Ni2As2O7 [C2/m] (at 15 GPa) was studied in HSE06 hybrid DFT, where its cell volume per atom equals 11 Å³ per atom. Measurements on Ni2As2O7 (P1) at ambient pressure find a volume of 11.44 Å³/atom (295 K, diffraction).
rutile-type RuO2 was studied in revTPSS, where its cell volume per atom equals 11 Å³ per atom. As measured, RuO2 (P42/mnm) has a volume of 10.45 Å³/atom (diffraction).
Within DFT (PBEsol), Cs2AuBr [R3m] is found to have a cell volume per atom of 45 Å³ per atom.
InZr6Al [P4/mmm] was studied in BEEF-vdW, where its cell volume per atom equals 22 Å³ per atom.
Co6Zn3Si2Ge [Cmmm] (+1% (001) biaxial strain) was studied in DFT (PBEsol), where its cell volume per atom equals 11 Å³ per atom.
GaAl2P2As [P3m1] was studied in GFN1-xTB (tight binding), where its cell volume per atom equals 22 Å³ per atom.
Within WC, YPd5Si [P4/mmm] is found to have a cell volume per atom of 16 Å³ per atom.
Within DFT-LDA, NaRhSe2 [R-3m] is found to have a cell volume per atom of 19 Å³ per atom.
AsScSeTe2 [R-3m] was studied in rVV10, where its cell volume per atom equals 28 Å³ per atom.
Within SCAN0, ZrHfGe2O8 [Immm] (external pressure of 5 GPa) is found to have a cell volume per atom of 11 Å³ per atom.
Ga2AlAs3 [I-4m2] (external pressure of 1 GPa) was studied in r2SCAN meta-GGA, where its cell volume per atom equals 22 Å³ per atom.
Within LAK, MnPd2Pb [Fm-3m] is found to have a cell volume per atom of 19 Å³ per atom.